Simulation summary

vdW-DF-cx predicts that Lu$_3$H$_3$Te$_2$Se in P3m1 has a volume per atom of 17.0 A^3/atom.

PBE predicts that ZrIr in P6$_3$/mmc has a volume per atom of 20.1 A^3/atom. In the lab, ZrIr (Pm-3m) shows a volume of 18.26 Å³/atom (diffraction).

PBE predicts that LiSrSb in P$\bar{6}$2m has a volume per atom of 28.6 A^3/atom. In the lab, LiSrSb (Pnma) shows a volume of 27.29 Å³/atom (diffraction).

r2SCAN+rVV10 predicts that Rb$_4$RaU$_3$O$_{12}$ in Fmm2 (spin polarisation off) has a volume per atom of 19.4 A^3/atom.

r2SCAN+D4 predicts that SeOBr$_2$ in P$\bar{1}$ has a volume per atom of 29.1 A^3/atom.

PBEsol gives K2Pb2S3 in P21/m a volume per atom of 33.2 A^3/atom.

r2SCAN predicts that SrCa$_2$SnO in P4/mmm has a volume per atom of 24.1 A^3/atom.

PBEsol predicts that orthorhombic LaTaO$_4$ has a volume per atom of 13.5 A^3/atom. When it is measured, the volume is 13.72 Å³/atom (diffraction).

r2SCAN predicts that Eu2GaSi3 in P-3m1 has a volume per atom of 21.2 A^3/atom.

r2SCAN+rVV10 gives CsLu$_6$SbS$_{11}$ in Pm a volume per atom of 25.0 A^3/atom.

r2SCAN gives FeCoAl in Cmmm a volume per atom of 11.8 A^3/atom.

r2SCAN+rVV10 gives rhombohedral graphite (C) a volume per atom of 8.7 A^3/atom. In experiments on it, the volume is 8.74 Å³/atom (diffraction).

r2SCAN predicts that TlV2O5 in Cc has a volume per atom of 16.3 A^3/atom.

r2SCAN predicts that Ta$_7$Fe$_4$Si$_2$C$_7$ in I4/mmm has a volume per atom of 11.3 A^3/atom.

r2SCAN+U predicts that tetragonal La2CoO4 in I4/mmm has a volume per atom of 13.7 A^3/atom. When La2CoO4 (Cmce) is measured, the volume is 13.50 Å³/atom (diffraction).

PBE predicts that Cs$_3$TiCl$_4$F$_2$ in I4/mmm has a volume per atom of 32.5 A^3/atom.

r2SCAN predicts that Na3VO2F4 in Pc has a volume per atom of 12.1 A^3/atom.

r2SCAN predicts that Li$_7$Mo$_4$N$_8$ in R$\bar{3}$m has a volume per atom of 8.9 A^3/atom.

r2SCAN predicts that CaZrSe$_2$ in P6$_3$/mmc has a volume per atom of 22.7 A^3/atom.

r2SCAN predicts that Heusler LiAg$_2$In in Fm$\bar{3}$m has a volume per atom of 17.7 A^3/atom. Experimentally, it has a volume of 17.72 Å³/atom (diffraction).

r2SCAN+rVV10 gives Ag$_2$SnTe$_2$ in P$\bar{3}$m1 a volume per atom of 27.2 A^3/atom.

r2SCAN+U gives Na$_3$Cr$_4$O$_{12}$ in C2 a volume per atom of 14.4 A^3/atom.

PBE gives InCu₂Er in #225 a volume per atom of 18.0 A^3/atom. Measurements on it find a volume of 17.58 Å³/atom (diffraction).

r2SCAN predicts that O2-LiCoO2 in P63mc has a volume per atom of 8.0 A^3/atom. Experiment gives LiCoO2 (R-3m) a volume of 8.04 Å³/atom (298 K, diffraction).

r2SCAN+rVV10 gives Mg(ClO$_4$)$_2$ in R$\bar{3}$ a volume per atom of 12.9 A^3/atom. In experiments on Mg(ClO4)2 (P21/c), the volume is 12.82 Å³/atom (296 K, diffraction).

PBE predicts that Mn$_2$B in I4/mcm has a volume per atom of 8.8 A^3/atom. Experiment gives it a volume of 9.29 Å³/atom (diffraction).

r2SCAN+rVV10 predicts that K2NbClF6 in Fmm2 has a volume per atom of 19.8 A^3/atom.

r2SCAN predicts that CaRhSb in P2$_1$3 has a volume per atom of 25.3 A^3/atom.

HSE06 gives MgB$_2$C$_2$ in Pnnm a volume per atom of 9.2 A^3/atom.

r2SCAN gives KScO2 in R-3m a volume per atom of 13.7 A^3/atom.

PBE gives Hf$_3$Fe$_2$IrSb$_3$ in Imm2 a volume per atom of 19.9 A^3/atom.

PBE predicts that LiHf$_2$Ir$_5$B$_2$ in P4/mbm has a volume per atom of 13.5 A^3/atom.